Q: What does r2SCAN+D4 give for C28H18N2O2 (space group P21/c) (at 1.5 GPa)?
A: The computed band gap is 0.42 eV.
In the lab, C28H18N2O2 (P21/c) shows an optical gap of 1.7 eV (film, UV-vis absorption edge).

Task: estimate the HSE06+D3 result for TeO₂ (space group C2/c) (applied [100]–[010] shear of +4.5%).
Answer: computed band gap 3.85 eV
In the lab, TeO2 (P41212) shows an optical gap of 3.69 eV (from a Tauc plot for an indirect gap, at room temperature, by diffuse reflectance, on a powder).

Task: estimate the GW (G0W0 from r2SCAN) result for Ag6AsPS8 (space group Pm).
Answer: computed band gap 1.81 eV

Task: estimate the HISS result for MnCoPd₂Ni₂ (space group P2/m) (uniaxial strain ∥ [010]: -1.5%) (remark: doubtful: the cell isn't fully relaxed).
Answer: computed band gap 0.00 eV

Q: What does LDA give for InGa₃BP₅ (space group R3m) ((112̄0) in-plane biaxial strain of -0.75%) (remark: doubtful: the gap is so narrow that the bands may be crossed or inverted)?
A: The computed band gap is 0.14 eV.

Q: What does HSE06 give for CaCuSb₂ (space group P4/nmm)?
A: The computed band gap is 0.00 eV.

Task: estimate the LDA result for Ag₅Pd₃Al (space group Imm2) ((010) in-plane biaxial strain of +2.4%).
Answer: computed band gap 0.00 eV

Q: What does optB88-vdW give for Rb₂LiCdF₆ (space group Fm3̄m)?
A: The computed band gap is 0.00 eV.

Q: What does HSE06 give for A15 Nb3Si (space group Pm-3n) (-1.5% biaxial strain in the (001) plane)?
A: The computed band gap is 0.00 eV.
In the lab, unstrained Nb3Si (A15, Pm-3n) shows a band gap of 0 eV (a metal, no gap).

Task: estimate the HSE06 result for La5Sc3Sb8 (space group R-3m) (on the lattice of La5Y3Sb8).
Answer: computed band gap 0.00 eV

Q: What does PBEsol+DMFT give for Ta₄RhFe₃ (space group P4/mmm) (applied [100]–[001] shear of +1.5%)?
A: The computed band gap is 0.00 eV.

Q: What does r2SCAN+rVV10 give for MgRePd₆ (space group I4mm)?
A: The computed band gap is 0.00 eV.